Calculated properties

When zinc-blende ZnS in F-43m (-3.6% (001) biaxial strain) is calculated with GGA-PBE, the lowest optical phonon at the zone centre (negative if imaginary) is 274.1 cm⁻¹. When Cu3Ni3In2Sb2 in Pmm2 (-3.6% (001) biaxial strain) is calculated with GGA-PBEsol, the longest distance from In to its first shell of neighbours is 2.885 Å and the strain normal to the (001) plane is 4.235 %. We ran SCAN on LiAg3 in I4/mmm (+1.5% biaxial strain in the (001) plane, other dimensions held) and found that its density of states within about 0.2 eV of the Fermi level is 0.283 states/eV per atom and its mean Fermi velocity is 11.14 10⁵ m/s. In experiments on unstrained Ba2YNbO6 (Fm-3m), the band gap is 3.8 eV (powder, diffuse reflectance). When Ba2YNbO6 in Fm-3m (+0.5% (111) biaxial strain) is calculated with HSE06@PBE, the theoretical band gap is 4.77 eV. When MgNiTi2O6 in R3 (-1% (0001) biaxial strain) is calculated with GGA-PBEsol, the volume is 9.9 Å³/atom. When Na2FeCr3O8 in C2/m is calculated with PBE+U, the lattice constant a is 10.63 Å, the lattice constant b is 6.058 Å, the lattice constant c is 6.239 Å and the β of the conventional cell is 125.9 °. When ordered TiSi0.5Ge0.5 in P-6m2 (-1% (11-20) biaxial strain) is calculated with GGA-PBEsol (remark: doubtful), the density of states within about 0.2 eV of the Fermi level is 0.456 states/eV per atom. We ran HSE06@PBE on cubic CsPbBr3 and found that its theoretical smallest direct gap is 2.141 eV. When KFeF3 (Pm-3m) is measured, the volume is 13.98 Å³/atom (diffraction). We ran r²SCAN on KFeF3 in Pm-3m (remark: not the ground state) and found that its volume is 13.8 Å³/atom. We ran GGA-PBE on Pd3Pt5 in I4/mmm (on the lattice of Ni5Pd3) and found that its density of states within about 0.2 eV of the Fermi level is 1.409 states/eV per atom. When MnCu3 in Pm-3m is calculated with MACE-MPA-0 (machine-learned potential) (remark: not the ground state; without LO-TO splitting), the top optical phonon is 225 cm-1. When TaNbC in P3m1 (+0.75% biaxial strain in the (0001) plane) is calculated with PET-MAD-S 1.6 (machine-learned potential), the energy relative to the unstrained cell is 2.041 meV/atom and the mean in-plane stress, positive in tension is 3.088 GPa. When Ag2S (P21/c) is measured, the volume is 17.97 Å³/atom (diffraction). We ran r²SCAN on Ag2S in Cmcm (input structure: Cmcm, No. 63) and found that its volume is 20.4 Å³/atom. When W2Mo2S7Te in P3m1 (+1.5% biaxial strain in the (0001) plane) is calculated with PET-OMAD-S+D3(BJ) (machine-learned potential), the energy relative to the unstrained cell is 6.626 meV/atom and the mean in-plane stress, positive in tension is 4.067 GPa. When TaNbV2O10 in P4 (uniaxial [001] strain of +2.4%) is calculated with GGA-PBE, the theoretical smallest direct gap is 1.783 eV. When ZrMo2Cr in P2/m is calculated with SevenNet-0 (machine-learned potential) (remark: doubtful: it relaxed to a cell whose proportions differ from the given one's by over 8%), the volume is 16.7 Å³/atom. We ran SevenNet-0 (machine-learned potential) on Ca3PbF8 in Pm-3m and found that its longitudinal speed of sound in a polycrystal is 5.066 km/s, its transverse speed of sound in a polycrystal is 2.605 km/s and its elastic Debye temperature is 353.3 K. When BaSrTi2O6 in Pm (uniaxial [100] strain of +3%) is calculated with LDA+U (remark: doubtful), the hole mass (harmonic mean over directions) is 1.211 m_e. We ran PET-OMat-S (machine-learned potential) on AuIn2Sn2 in C2/c (+3.6% uniaxial strain along [001], other dimensions held) and found that its energy relative to the unstrained cell is 5.542 meV/atom and its uniaxial stress, positive in tension is 1.788 GPa. We ran GGA-PBEsol on YIn2N3 in P-3m1 and found that its hole mass (harmonic mean over directions) is 0.644 m_e. We ran rev-vdW-DF2 on ordered In0.75Ga0.25N in Pm and found that its energy of formation is -0.13 eV/atom. We ran vdW-DF on 1T-SnSe2 in P-3m1 (+1% biaxial strain in the (0001) plane) (remark: without LO-TO splitting) and found that its top optical phonon is 220 cm-1. When MoC in P63/mmc is calculated with GGA-PBE, the density of states within about 0.4 eV of the Fermi level is 0.362 states/eV per atom. When Ga4C in P-43m is calculated with r²SCAN, the density of states within about 0.2 eV of the Fermi level is 0.309 states/eV per atom.